First-principles data

With vdW-DF-cx, we obtain for SrPbTi2O6 in I-42m (+1.5% isotropic strain within the (001) plane) a computed band gap of 1.9 eV. Experimentally, Pb0.5Sr0.5TiO3 (alloy) has an optical gap of 3.55 eV (film).
With rSCAN, we obtain for Au in Fm-3m a volume of 18 Å³ per atom. In the lab, it shows a volume of 16.88 Å³/atom (293 K, diffraction).
Calculations on Cu2NiSnS4 in Fmm2 with WC yield a formation energy of -0.3 eV per atom.
With LDA, we obtain for InGaAs2 in P3m1 (+1.5% isotropic strain within the (11-20) plane) an energy relative to the unstrained cell of 4.402 meV/atom and a mean in-plane stress, positive in tension of 1.913 GPa.